DFT results

HfZrCrN3 (hafnium zirconium chromium nitride) (P3m1, #156), vanadium at the chromium position, substitution level 1/6; GGA-PBE; cell parameter a 3.183 Å; lattice parameter c 7.456 Å; average distance from the dopant site to its 6 nearest neighbors 2.163 Å; change in cell volume per atom 0.396 %
Ga2AlP2As (P3m1, #156), neutral arsenic-on-gallium antisite (next to 3 As and 1 P), 24 atoms per supercell; r²SCAN; calculated largest gap near EF 0.269 eV; calculated electronic gap between occupied and empty levels 0.269 eV
MgVAs2 (magnesium vanadium arsenide) (P63/mmc, #194), gallium at the magnesium position, substitution level 1/8; GGA-PBE; density of electronic states g(E) within roughly 0.4 eV on either side of the Fermi level 0.453 states/eV per atom; spin polarization around the Fermi energy -9.95 %; net spin magnetisation per cell 5.979 Bohr magnetons; largest atomic spin magnetic moment 0.772 Bohr magnetons
GaAl (R-3m); r2SCAN+rVV10; density of electronic states g(E) within roughly 0.4 eV on either side of the Fermi level 0.391 states/eV per atom
ordered Sn0.2Si0.8C (R3m, #160); GGA-PBEsol; cell parameter a 3.179 Å; lattice parameter c 39.20 Å
WZ InP(11-20), d_slab = 8.4 Å; PET-OMAD-S (machine-learned potential); surface energy 0.63 J m-2 [lab value: InP (F-43m): surface energy 0.86 J/m² ((110) face, fracture surface energy)]
Na3BiSe4 (sodium bismuth selenide) (I-43m, #217), neutral bismuth vacancy, relative to the pure elements, supercell of 32 atoms; GGA-PBEsol; defect formation enthalpy ΔHf 0.43 eV
wurtzite CdSe(10-10), d_slab = 7.4 Å; HSE06@PBE; calculated E_gap 2.12 eV [lab value: bulk CdSe (wurtzite, P63mc): band gap 1.73 eV]
GaAl2BN4 (Pm, #6); r2SCAN+rVV10; cell parameter a 3.111 Å; b-axis lattice constant 2.940 Å; lattice parameter c 8.837 Å
AgCrP2Se6 (C2), sheet, 2 layers; GGA-PBE; electron effective mass 0.60 m_e
SrH4O3 (Pmc21, #26), barium at the strontium position, substitution level 1/4; MACE-MPA-0+D3(BJ) (machine-learned potential); energy of substitution 0.32 eV
ordered Hg0.5Cd0.5(11-20) (R-3m, #166), d_slab = 3.5 Å; SevenNet-0 (machine-learned potential); surface energy 0.24 J m-2
Pt (Fm-3m); r2SCAN+D3(BJ); mean atomic volume 15.1 Å³ per atom [lab value: volume 15.08 Å³/atom (diffraction)]
In2GaAs3 (indium gallium arsenide) (I-4m2, #119), (100) surface plane, d_slab = 4.2 Å; GGA-PBEsol; mean nearest-neighbor separation 2.510 Å; z_max − z_min of the slab's atomic positions 2.979 Å; smallest interatomic separation 2.414 Å
SnPbSi2CGe3 (Pm, #6); PBE+D3(BJ) (remark: doubtful: it includes the strain energy of another functional's geometry); mixing energy relative to SnSi3CGe3 and SnPb3CGe3 in the Amm2 structure 31.04 meV per atom
zinc blende TaC(110), d_slab = 6.7 Å; LDA; surface energy 2.54 J m-2 [lab value: TaC (phase not stated): mean surface energy 1.29 J/m² (1373 K)]
ordered Hg0.125Zn0.875S0.75Se0.25 (Cm, #8), neutral zinc vacancy (site 5 of 7), relative to the pure elements, supercell of 32 atoms; r2SCAN+SOC (remark: doubtful: it includes the strain energy of another functional's geometry); defect formation enthalpy ΔHf 3.94 eV
MoSeTe, neutral Te vacancy (site 2 of 2) in a sheet, 36-atom cell, from the pure elements; r²SCAN; defect formation enthalpy ΔHf 1.66 eV
Hf2Mo2CN(100) (Cmmm, #65), d_slab = 3.5 Å; GGA-PBEsol; work function φ 4.01 eV
ordered In0.4Ga0.4Al0.2P(010) (Imm2, #44), d_slab = 7.9 Å; optB88-vdW; calculated E_gap 1.16 eV
AuIn2Sn2 (Fmm2); GGA-PBEsol; mean atomic volume 23.9 Å³ per atom
ordered Si0.75Ge0.25O2 (P1, #1), neutral oxygen vacancy (site 2 of 8), 24 atoms per supercell; HSE06@PBE; calculated largest gap near EF 5.897 eV; calculated electronic gap between occupied and empty levels 5.897 eV
Ga3As2Sb(11-20) (P3m1, #156), d_slab = 8.3 Å; LAK; conduction band minimum below the vacuum level 3.82 eV
GaAlNAs (R3m), (11-20) surface, 5.3 Å film; PET-OMat-S (machine-learned potential); surface energy 0.39 J m-2
Ga4AlPAs4 (Cm); r²SCAN; calculated largest gap near EF 1.218 eV; calculated electronic gap between occupied and empty levels 1.218 eV
ordered Ta0.5Nb0.5C (P-3m1, #164), hafnium at the niobium position, substitution level 1/8; GGA-PBE; cell parameter a 3.716 Å; lattice parameter c 8.888 Å; average distance from the dopant site to its 5 nearest neighbors 2.221 Å; change in cell volume per atom 0.665 %
intermetallic NiAg3In2 (Pm, #6); r²SCAN; cell parameter a 4.947 Å; b-axis lattice constant 4.720 Å; lattice parameter c 5.133 Å; crystal density 9.669 g/cm^3; mean nearest-neighbor separation 2.795 Å; mean bond length at the Ni site for 12-fold coordination 2.898 Å
ordered Sn0.75Ge0.25O2 (Cmmm, #65), vanadium at the tin position (site 1 of 2), substitution level 1/6; GGA-PBE; net spin magnetisation per cell 1.001 Bohr magnetons; largest atomic spin magnetic moment 0.967 Bohr magnetons
CoNiGeSi(110) (P4mm, #99), d_slab = 4.4 Å; GGA-PBE; density of electronic states g(E) within roughly 0.2 eV on either side of the Fermi level 0.791 states/eV per atom
intermetallic KZnBi(100) (P4/nmm, #129), d_slab = 7.1 Å; GGA-PBEsol; mean nearest-neighbor separation 2.994 Å; z_max − z_min of the slab's atomic positions 5.274 Å; smallest interatomic separation 2.719 Å
MoReSe4 (molybdenum rhenium selenide) (Cm, #8); PBE+D3(BJ); average interlayer spacing 6.393 Å
LiBiBr4 (lithium bismuth bromide) (C2/m, #12), ultrathin sheet, N = 2 layers; PBEsol+D3(BJ); conduction band minimum below the vacuum level 4.56 eV